{"compound": "defect chalcopyrite CdGa2Se4", "system": "Hg substituting for Ga (HgGa) (site 1 of 2), 1 out of 10", "method": "r2SCAN", "calculated largest gap near E_F [eV]": 1.772, "calculated gap between the highest occupied and lowest unoccupied levels [eV]": 0.000, "experiment": "undoped CdGa2Se4 (defect chalcopyrite, I-4): band gap = 2.43 eV (298 K)"}
{"compound": "t-ZrO2", "method": "WC", "calculated largest gap near E_F [eV]": 3.993, "calculated gap between the highest occupied and lowest unoccupied levels [eV]": 3.993, "experiment": "band gap = 5.8 eV (tetragonal)"}
{"compound": "MnS", "space_group": "R-3m", "system": "Sb substituting for Mn, 1 in 14", "method": "PBE", "calculated largest gap near E_F [eV]": 0.318, "calculated gap between the highest occupied and lowest unoccupied levels [eV]": 0.000}
{"compound": "β-Mn2V2O7", "space_group": "C2/m, No. 12", "method": "PBEsol", "calculated largest gap near E_F [eV]": 0.219, "calculated gap between the highest occupied and lowest unoccupied levels [eV]": 0.219, "experiment": "band gap = 1.75 eV (beta, monoclinic thortveitite-like, powder, UV-vis diffuse reflectance)"}
{"compound": "trigonal TiSiO4", "space_group": "P321, No. 150", "system": "N substituting for O (NO) (next to 1 Si and 1 Ti), x_N = 12.5%", "method": "PBE0", "calculated largest gap near E_F [eV]": 3.396, "calculated gap between the highest occupied and lowest unoccupied levels [eV]": 0.000, "cell spin magnetic moment [μ_B]": 1, "maximum local spin moment [μ_B]": 0.622}
{"compound": "monoclinic SiSe2", "space_group": "C2/c, No. 15", "system": "Fe substituting for Si (FeSi), 1 out of 12", "method": "r2SCAN+rVV10", "remark": "doubtful", "calculated largest gap near E_F [eV]": 0.566, "experiment": "undoped SiSe2 (phase not stated): band gap = 2.4 eV"}
{"compound": "trigonal ordered GaP0.5As0.5", "space_group": "P3m1, No. 156", "method": "PBEsol", "calculated largest gap near E_F [eV]": 0.825, "calculated gap between the highest occupied and lowest unoccupied levels [eV]": 0.825, "experiment": "GaP0.5As0.5 (alloy, F-43m): band gap = 2.0 eV (300 K)"}
{"compound": "triclinic GaAl2P3", "space_group": "P1, No. 1", "system": "In substituting for Al (InAl) (site 2 of 4), 1 out of 8", "method": "HSE06@PBE", "calculated largest gap near E_F [eV]": 2.393, "calculated gap between the highest occupied and lowest unoccupied levels [eV]": 2.393}
{"compound": "GeSi5N8", "space_group": "R-3m", "system": "Ga substituting for Si (6-fold site), 1 in 10", "method": "PBEsol", "calculated largest gap near E_F [eV]": 1.744, "calculated gap between the highest occupied and lowest unoccupied levels [eV]": 0.000}
{"compound": "monoclinic Pb2HfTiO6", "space_group": "Cm, No. 8", "system": "neutral vacancy on the O sublattice (VO) (next to 1 Hf), 30 atoms per supercell", "method": "HSE06", "calculated largest gap near E_F [eV]": 1.626, "calculated gap between the highest occupied and lowest unoccupied levels [eV]": 1.516}
{"compound": "trigonal ordered Cd0.5Zn0.5Te", "space_group": "P3m1, No. 156", "method": "PBEsol+D3(BJ)", "calculated largest gap near E_F [eV]": 0.625, "calculated gap between the highest occupied and lowest unoccupied levels [eV]": 0.625}
{"compound": "orthorhombic WSeTe", "space_group": "Pnnm, No. 58", "system": "As substituting for Te (AsTe), 1 out of 8", "method": "PBEsol", "calculated largest gap near E_F [eV]": 0.620, "calculated gap between the highest occupied and lowest unoccupied levels [eV]": 0.000}
{"compound": "La3YO6", "space_group": "P3m1", "system": "neutral O vacancy (site 6 of 6), 30-atom cell", "method": "PBE", "calculated largest gap near E_F [eV]": 2.921, "calculated gap between the highest occupied and lowest unoccupied levels [eV]": 0.611}
{"compound": "hexagonal ordered In0.75Ga0.25N", "space_group": "P63mc, No. 186", "system": "neutral In antisite on the Ga site (InGa), 32 atoms per supercell", "method": "HSE06@PBE", "calculated largest gap near E_F [eV]": 1.171, "calculated gap between the highest occupied and lowest unoccupied levels [eV]": 1.171}
{"compound": "orthorhombic Ta3VO10", "space_group": "Amm2, No. 38", "method": "HSE06", "calculated largest gap near E_F [eV]": 3.429, "calculated gap between the highest occupied and lowest unoccupied levels [eV]": 3.429}
{"compound": "tetragonal SiS2", "space_group": "I-42d, No. 122", "method": "HSE06@PBE", "calculated largest gap near E_F [eV]": 4.008, "calculated gap between the highest occupied and lowest unoccupied levels [eV]": 4.008}